First-principles data

1. Nb4Mo2Co7 (space group R3m, No. 160), (0001) plane strained biaxially by +3.6%: PBEsol volume per atom 13 Å^3/atom
2. Ba2LaRuO6 (space group P-1): HSE06 volume per atom 16 Å^3/atom [observed: volume = 15.59 Å³/atom (diffraction)]
3. Ag4CuNiSn2 (space group Pm, No. 6), uniaxial strain ε = +0.5% along [100]: PBEsol volume per atom 17 Å^3/atom
4. MnSO4 (manganous sulfate) (space group Cmcm, No. 63): PET-OMat-S (machine-learned potential) volume per atom 13 Å^3/atom [observed: volume = 12.09 Å³/atom (diffraction)]
5. ScO2 (space group C2/m): r²SCAN+D3(BJ) volume per atom 10 Å^3/atom
6. IrGe (space group Pnma, No. 62), at 12 GPa: PET-OMAD-S (machine-learned potential) volume per atom 15 Å^3/atom [observed: IrGe (Pnma) at ambient pressure: volume = 15.37 Å³/atom (diffraction)]
7. PdNb2S6 (space group C2/m, No. 12), uniaxial strain ε = +1% along [010]: rVV10 volume per atom 20 Å^3/atom
8. powellite (calcium molybdenum oxide), at 2 GPa: r2SCAN volume per atom 13 Å^3/atom [observed: CaMoO4 (I41/a) at ambient pressure: volume = 12.98 Å³/atom (diffraction)]